K2UO4 (I4/mmm), +1% biaxial strain in the (100) plane / r2SCAN+rVV10+SOC / calculated band-gap energy: 1.67 eV
CuRbC2 (P4_2/mmc) / DFT (LDA) (remark: doubtful: it relaxed to a cell whose proportions differ from the given one's by over 8%) / calculated band-gap energy: 1.51 eV
alpha-PbO2-type SnO2, -3% (100) biaxial strain / optB88-vdW / calculated band-gap energy: 1.29 eV; vs lab value: SnO2 (Pbcn): band gap = 3.74 eV (film, optical transmission)
chalcopyrite InCuTe2 / hybrid DFT (HSE06) / calculated band-gap energy: 1.03 eV; vs lab value: band gap = 0.95 eV
Au2TlCsI4 (I222), fixed RbTlAu2I4 cell / GAM / calculated band-gap energy: 2.96 eV
LiC2Se2 (C2/m) / hybrid DFT (HSE06) / calculated band-gap energy: 1.25 eV
ZnMg2O3 (I4/mmm), +0.5% (100) biaxial strain / HSE06@PBE / calculated band-gap energy: 4.26 eV
α-BeI2 (Ibam) / DFT (LDA) / calculated band-gap energy: 3.87 eV
87R-SiC (R3m) / PBEsol+D3(BJ) / calculated band-gap energy: 1.87 eV; vs lab value: SiC (6H, P63mc): band gap = 2.86 eV (298 K, indirect)
Bi2Au2O2SSe (P4mm), fixed Ag2Bi2O2SSe cell / revM11 / calculated band-gap energy: 4.87 eV
Zr2Hf2S7Se (P3m1), uniaxially strained by -1% along [0001] / DFT (LDA) / calculated band-gap energy: 0.37 eV
SrZrF6 (R-3) / hybrid DFT (HSE06) / calculated band-gap energy: 9.38 eV